DFT results

1. trigonal YHf2N3 (P-3m1), [0001] axis strained uniaxially by +2%: LDA mean density of states in a window of roughly ±0.2 eV centred on E_F 0.264 states/eV per atom
2. rhombohedral Sr2CuZn (R3m), at the lattice parameters of Ba2CuZn: HSE06+D3(BJ) mean density of states in a window of roughly ±0.2 eV centred on E_F 0.573 states/eV per atom, mean Fermi velocity ⟨v_F⟩ 5.563 10⁵ m/s
3. tetragonal ZrHfMo (I4mm): optB88-vdW mean density of states in a window of roughly ±0.2 eV centred on E_F 1.516 states/eV per atom, mean Fermi velocity ⟨v_F⟩ 2.929 10⁵ m/s
4. hexagonal CeHCl2 (P6_3/mmc): rVV10 mean density of states in a window of roughly ±0.2 eV centred on E_F 1.546 states/eV per atom, electron spin polarization in an energy window around E_F 100 %, largest on-site spin moment 0.897 μ_B
5. cubic AuPbBi (F-43m): SCAN mean density of states in a window of roughly ±0.2 eV centred on E_F 0.355 states/eV per atom, mean Fermi velocity ⟨v_F⟩ 8.034 10⁵ m/s
6. Ti2Hf2CN3 (Imm2): rSCAN mean density of states in a window of roughly ±0.2 eV centred on E_F 0.318 states/eV per atom
7. orthorhombic MoSiB4 (Immm), at the lattice parameters of MoAlB4: LDA mean density of states in a window of roughly ±0.2 eV centred on E_F 0.260 states/eV per atom
8. CdSn3O4 (Amm2), -1% biaxial strain in the (001) plane: rVV10 mean density of states in a window of roughly ±0.2 eV centred on E_F 0.049 states/eV per atom, E_strained − E_unstrained 1.463 meV/atom, mean biaxial stress (tension positive) -1.299 GPa
9. cubic Ca2NiPd (Fm-3m), at the lattice parameters of Ca2PtPd: HSE (remark: doubtful: the cells may be in different spin or electronic states, so their differences needn't come from the stated change) mean density of states in a window of roughly ±0.2 eV centred on E_F 0.330 states/eV per atom
10. Ti2Rh (I4/mmm): r²SCAN mean density of states in a window of roughly ±0.2 eV centred on E_F 0.423 states/eV per atom, mean Fermi velocity ⟨v_F⟩ 4.427 10⁵ m/s, polarization-averaged intraband plasma energy 4.001 eV, in-plane Drude plasma frequency 4.335 eV, c-axis Drude plasma frequency 3.230 eV, direction-averaged resistivity scaling figure of merit (ρ_0λ) 15.01 10⁻¹⁶ Ω m²
11. monoclinic Pd5Sn (C2/m): r²SCAN mean density of states in a window of roughly ±0.2 eV centred on E_F 0.615 states/eV per atom
12. cubic YScCuNi (F-43m), at the lattice parameters of YScIrNi: HSE mean density of states in a window of roughly ±0.2 eV centred on E_F 0.554 states/eV per atom, largest on-site spin moment 0.056 μ_B
13. monoclinic WMoSi2 (P2_1/m): r²SCAN mean density of states in a window of roughly ±0.2 eV centred on E_F 0.117 states/eV per atom
14. monoclinic FeAuBi3 (P2_1/m): GGA-PBEsol (remark: doubtful) mean density of states in a window of roughly ±0.2 eV centred on E_F 0.546 states/eV per atom
15. ZrTiSi2 (Pmc21): HSE mean density of states in a window of roughly ±0.2 eV centred on E_F 0.195 states/eV per atom
16. trigonal SrLaAu2P2 (P-3m1), [11-20] axis strained uniaxially by -3.6%: HSE12s mean density of states in a window of roughly ±0.2 eV centred on E_F 0.308 states/eV per atom, E_strained − E_unstrained 13.36 meV/atom, uniaxial normal stress (compression negative) -5.157 GPa
17. hexagonal Ti3Cd (P6_3/mmc): HSE mean density of states in a window of roughly ±0.2 eV centred on E_F 1.137 states/eV per atom
18. rhombohedral Cu3S2 (R32): WC mean density of states in a window of roughly ±0.2 eV centred on E_F 1.025 states/eV per atom
19. cubic Ca3InO (Pm-3m): LAK mean density of states in a window of roughly ±0.2 eV centred on E_F 0.581 states/eV per atom
20. tetragonal Lu4Au3Li (P4/mmm): LDA+SOC mean density of states in a window of roughly ±0.2 eV centred on E_F 0.522 states/eV per atom
21. LaAuCuGa (R3m), on the lattice of LaNiCuGa: SG4 mean density of states in a window of roughly ±0.2 eV centred on E_F 0.661 states/eV per atom, mean Fermi velocity ⟨v_F⟩ 4.102 10⁵ m/s
22. trigonal Pt3Pd2 (P-3m1): AM05 mean density of states in a window of roughly ±0.2 eV centred on E_F 1.862 states/eV per atom
23. bcc Nb, uniaxially strained by +1.5% along [001], zero transverse strain: vdW-DF2 mean density of states in a window of roughly ±0.2 eV centred on E_F 1.749 states/eV per atom, mean Fermi velocity ⟨v_F⟩ 4.943 10⁵ m/s, polarization-averaged intraband plasma energy 8.471 eV, in-plane Drude plasma frequency 8.505 eV, c-axis Drude plasma frequency 8.403 eV, direction-averaged resistivity scaling figure of merit (ρ_0λ) 4.167 10⁻¹⁶ Ω m²; vs lab value: unstrained Nb (Im-3m): plasma energy = 7.91 eV (from infrared Drude fit, optical), plasma energy = 7.21 eV (from infrared Drude fit, optical), product of resistivity and mean free path = 3.7 10⁻¹⁶ Ω m² (the empirical constant of Goodman and Kuhn)
24. hexagonal Ti4InC2Se (P-6m2): r²SCAN mean density of states in a window of roughly ±0.2 eV centred on E_F 0.261 states/eV per atom
25. tetragonal Cu3Ge (I4/mmm): r2SCAN+rVV10 mean density of states in a window of roughly ±0.2 eV centred on E_F 0.243 states/eV per atom, mean Fermi velocity ⟨v_F⟩ 9.031 10⁵ m/s, total-energy difference E − E_Pm-3m 0.17 meV/atom
26. rhombohedral BaZn2Si (R-3m): LDA mean density of states in a window of roughly ±0.2 eV centred on E_F 0.580 states/eV per atom, mean Fermi velocity ⟨v_F⟩ 5.109 10⁵ m/s
27. tetragonal Ti3RuCu4 (P4/mmm): r2SCAN+D3(BJ)-ATM mean density of states in a window of roughly ±0.2 eV centred on E_F 0.402 states/eV per atom, electron spin polarization in an energy window around E_F 3.15 %, largest on-site spin moment 0.411 μ_B
28. Hf3Fe2Ni (P4/mmm), +2% uniaxial strain along [100]: GGA-PBEsol mean density of states in a window of roughly ±0.2 eV centred on E_F 0.849 states/eV per atom, E_strained − E_unstrained 4.310 meV/atom, uniaxial normal stress (compression negative) 4.162 GPa
29. Sr5Al (R32): r²SCAN (remark: doubtful: the average over energy may be far from the value at the Fermi level itself, and can even change the other way) mean density of states in a window of roughly ±0.2 eV centred on E_F 1.150 states/eV per atom
30. TaZr2W3C3 (P3m1): AM05 mean density of states in a window of roughly ±0.2 eV centred on E_F 0.423 states/eV per atom
31. NiAu2CuSn2 (Immm): TPSS mean density of states in a window of roughly ±0.2 eV centred on E_F 0.432 states/eV per atom
32. tetragonal Hf5Cd (P4/mmm), [100] axis strained uniaxially by +1%: TM mean density of states in a window of roughly ±0.2 eV centred on E_F 1.143 states/eV per atom, E_strained − E_unstrained 0.839 meV/atom, uniaxial normal stress (compression negative) 1.167 GPa